- MnFe3Co3 (Fmm2), +2.4% uniaxial strain along [010], other dimensions held: PBEsol net magnetic moment 2.01 μB/atom
- V8Ta (I4/mmm), +1.5% biaxial strain in the (001) plane: MACE-MPA-0 (machine-learned potential) energy relative to the unstrained cell 4.731 meV/atom, mean in-plane stress, positive in tension 3.564 GPa
- RbLiHgSe2 (I-4m2): LDA elastic constant C13 24.71 GPa, elastic constant C33 52.74 GPa, elastic constant C44 16.70 GPa, Poisson's ratio (Hill average) 0.288, longitudinal speed of sound in a polycrystal 3.159 km/s, transverse speed of sound in a polycrystal 1.725 km/s
- Ga2Al4N3P3 (Cm), +2% biaxial strain in the (100) plane: PET-OMAD-S (machine-learned potential) energy relative to the unstrained cell 7.992 meV/atom, mean in-plane stress, positive in tension 4.261 GPa
- InS (P63/mmc), at 2 GPa: r2SCAN+D3(BJ) volume 25.1 Å³/atom; vs experiment: InS (Pnnm) at ambient pressure: volume = 23.29 Å³/atom (diffraction)
- Ge3Pb3C4 (R3m): SevenNet-l3i5 (machine-learned potential) (remark: doubtful: it relaxed to a cell whose proportions differ from the given one's by over 8%) volume 17.1 Å³/atom
- MgScIr4 (F-43m), -1% uniaxial strain along [111]: HSE06 volume 16.2 Å³/atom
- InBi2 (P6/mmm), -0.8% uniaxial strain along [1-100]: SCAN (remark: doubtful) mean Fermi velocity 10.61 10⁵ m/s
- Mn6BSi2 (P-62m), spins ferromagnetic: PBEsol volume 10.4 Å³/atom
- IrNiCu2 (C2/m), -2% biaxial strain in the (100) plane: HSE12s+SOC density of states within about 0.2 eV of the Fermi level 0.319 states/eV per atom, mean Fermi velocity 5.790 10⁵ m/s
- In3PAs2 (Imm2), +0.8% biaxial strain in the (001) plane: HSE06 theoretical band gap 0.60 eV; vs experiment: unstrained In3PAs2 (alloy, F-43m): band gap = 0.7 eV (0 K, transmission edge and photoluminescence)
- NpAsTe (P4/nmm): LDA net magnetic moment 1.18 μB/atom
- NiIrPt4Al8 (P2/m): PBEsol formation energy -0.93 eV/atom
- Sr2HfNiO6 (P4/mmm), -0.75% biaxial strain in the (110) plane: PBEsol volume 12.3 Å³/atom
- AgC4P3 (Ima2): r2SCAN+D3(BJ) onset of strong absorption (10 per μm) 0.762 eV, reflectance at 589 nm 29.47 %, refractive index at 589 nm 2.367, extinction coefficient at 589 nm 1.445, refractive index at 193 nm 1.433, extinction coefficient at 193 nm 0.806
- CaCdCu4O6 (Pmm2): PBEsol+DMFT largest lasting moment of a d shell in the paramagnet 0.834 μB, largest instantaneous moment of a d shell 0.936 μB
- MoC (F-43m): r2SCAN longitudinal speed of sound in a polycrystal 6.532 km/s, transverse speed of sound in a polycrystal 2.296 km/s, elastic Debye temperature 332.3 K; vs experiment: MoC (phase not stated): Debye temperature = 620 K
- Cd3HgSSe3 (P3m1): Stillinger-Weber (force field) shear modulus (Hill average) 29.54 GPa, Young's modulus (Hill average) 75.43 GPa, elastic constant C11 98.48 GPa, elastic constant C12 38.10 GPa, elastic constant C13 33.23 GPa, elastic constant C33 101.0 GPa
- SnGe2SSe5 (Cm), +1.6% biaxial strain in the (001) plane: HSE06+D3 longest distance from Se to its first shell of neighbours 2.704 Å, strain normal to the (001) plane -1.219 %
- C10H7Sb3 (P-1): HSE06+D3(BJ) theoretical band gap 1.07 eV
- Ni5AuIn2 (I4/mmm): AM05 theoretical band gap 0.00 eV
- PbHfSiO5 (C2/c), -0.75% biaxial strain in the (100) plane: HSE06 theoretical band gap 4.67 eV
- MgBi2O6 (Cmmm): MACE-MPA-0 (machine-learned potential) bulk modulus 114 GPa
- Rb2CaPbBr6 (Fm-3m): r2SCAN theoretical band gap 4.23 eV
- La2O2Cl5 (Cmmm): MACE-MPA-0 (machine-learned potential) (remark: doubtful: it relaxed to a cell whose proportions differ from the given one's by over 8%; without LO-TO splitting) highest zone-center phonon frequency 369 cm-1
- V5In (Cmmm): rVV10 density of states within about 0.2 eV of the Fermi level 0.835 states/eV per atom
- C6H2Cl4 (P21/c): DD-RSH-CAM theoretical band gap 6.07 eV
- Hg2Pt2Ga (P4/mbm): r2SCAN volume 18.6 Å³/atom
- ReCl6 (P-31m), +1% biaxial strain in the (0001) plane: r2SCAN+rVV10 strain normal to the (0001) plane -0.231 %
- Hf8NiPd (P4/mmm): PBEsol density of states within about 0.2 eV of the Fermi level 1.008 states/eV per atom
- LiK2F6 (P-62m): r2SCAN volume 13.8 Å³/atom
- TiS2 (P42/nmc): HSE06+D3(BJ) volume 22.7 Å³/atom; vs experiment: TiS2 (C2/m): volume = 39.12 Å³/atom (diffraction)